Calculations on AlInP₂ (I4̄2d) (on the r2SCAN structure) with B3LYP yield a calculated band gap of 2.95 eV. Measurements on Al0.5In0.5P (alloy, F-43m) find a smallest direct gap of 2.61 eV (film, 6e+17 carriers per cm³, p-type cladding layer in laser structure, photoreflectance). With HSE06, we obtain for CsCl-type IrZr a lattice constant a of 3.281 Å. Experiment gives IrZr (Pm-3m) a = 3.318 Å (diffraction). With r2SCAN+rVV10, we obtain for pyrite-type SiP2 (Pa-3) a volume of 15.6 Å³/atom. In the lab, SiP2 (Pa-3) shows a volume of 15.28 Å³/atom (diffraction). With HSEsol, we obtain for wolframite-type indium orthoniobate a calculated least direct gap of 5.06 eV.